Simulation summary

[LDA] Sb2SeTe2, sheet, -3% biaxial strain in its plane (remark: doubtful): ionization potential (IP) = 5.28 eV
[r2SCANh] SnTiBa2O6 (Fm-3m), (001) plane strained biaxially by +1.2%: theoretical minimum direct band gap = 4.167 eV
[r²SCAN] HfSn2S5Se, sheet, +0.75% biaxial strain in its plane: E(ε) − E(0) = 1.153 meV per atom, average in-plane stress (tensile positive) = 0.680 N/m
[PET-OMat-S (machine-learned potential)] Al9Pt2 (P2_1/c), under biaxial strain of +2.25% in the (001) plane, other dimensions fixed: E(ε) − E(0) = 13.33 meV per atom, mean in-plane normal stress in the tension-positive convention = 5.348 GPa
[PBE+D3(BJ)] B2NP (P-6m2): volume = 12.0 A^3/atom
[GGA-PBEsol] rutile magnesium difluoride (P4_2/mnm), under biaxial strain of -3.6% in the (001) plane, other dimensions fixed: average ε_∞ = 2.014, directionally averaged long-wavelength refractive index = 1.419, extraordinary minus ordinary refractive index = 0.014; vs measured: unstrained MgF2 (P42/mnm): refractive index = 1.39 (at 500 nm, wavelength approximate), size of the birefringence = 0.012 (single crystal, at 589.3 nm); unstrained MgF2 (rutile, P42/mnm): electronic permittivity = 1.9
[GGA-PBE] NbTa3C4 (Pmmm), +1.5% [001] uniaxial strain: d_max from Ta to its first coordination shell = 2.259 Å, average transverse strain = -0.355 %
[PET-OMat-S (machine-learned potential)] SnTiS3Se, atomically thin sheet, ε_biax = +1% in plane: E(ε) − E(0) = 1.705 meV per atom, average in-plane stress (tensile positive) = 0.700 N/m
[PBE+U] SnCu5Gd (Pnma): volume = 15.9 A^3/atom
[LDA] Ta3TiC4 (P3m1): heat of formation = -0.06 eV atom⁻¹
[GGA-PBEsol] Ga3Au (Amm2), (001) plane strained biaxially by +4.5%: theoretical bandgap = 0.00 eV
[r²SCAN] GeSi3O8 (P2/m): theoretical minimum direct band gap = 4.887 eV
[r²SCAN] In2AsSb (P3m1): heat of formation = -0.28 eV atom⁻¹
[HSEsol] Ga2AlN3 (P3m1): theoretical bandgap = 3.62 eV; vs measured: Ga2AlN3 (alloy, P63mc): band gap = 4.09 eV (film, photoluminescence peak)
[GGA-PBEsol] WC-type molybdenum mononitride, (10-10) plane strained biaxially by -1%: volume = 9.8 A^3/atom; vs measured: unstrained MoN (P63mc): volume = 10.01 Å³/atom (diffraction)
[GGA-PBE] cadmium monoantimonide (F-43m): D_calc = 5.559 g/cc, mean nearest-neighbour (NN) spacing = 2.832 Å, a-axis lattice constant = 6.541 Å, minimum nearest-neighbour distance for Cd = 2.832 Å; vs measured: CdSb (Pbca): density = 6.92 g/cm³ (300 K)
[HSEsol] 2H-copper(I) gallium oxide, (0001) plane strained biaxially by +1.5%: theoretical bandgap = 2.06 eV; vs measured: unstrained CuGaO2 (delafossite): optical gap = 3.6 eV (direct absorption edge)
[GGA-PBEsol] Ti2SrCaO6 (P4/mmm): D_calc = 4.574 g/cc, mean nearest-neighbour (NN) spacing = 2.094 Å, a-axis lattice constant = 5.475 Å, unit cell dimension c = 3.869 Å, mean Ca-site bond distance (CN = 12) = 2.729 Å
[optB88-vdW] W3MoSi8 (C2/m), at 4 GPa: mean density of states in a window of roughly ±0.4 eV centred on E_F = 0.126 states/eV per atom
[rigid-ion Morse (force field)] dicopper oxide (Pn-3m), under 6 GPa pressure: volume = 12.4 A^3/atom; vs measured: Cu2O (Pn-3m) at ambient pressure: volume = 12.97 Å³/atom (diffraction)
[AM05] SnHf2SiO8 (I-4m2): theoretical minimum direct band gap = 3.555 eV
[r²SCAN] YLaH6O6 (P-6), under biaxial strain of +2.4% in the (0001) plane, other dimensions fixed: hole effective mass (harmonic mean over directions) = 1.111 m₀, E(ε) − E(0) = 3.764 meV per atom, mean in-plane normal stress in the tension-positive convention = 3.182 GPa
[LDA] elemental ruthenium: lowest zone-centre optic mode frequency (negative when imaginary) = 201.4 cm-1
[GGA-PBEsol] niobium indium carbide MAX phase: mean density of states in a window of roughly ±0.2 eV centred on E_F = 0.439 states/eV per atom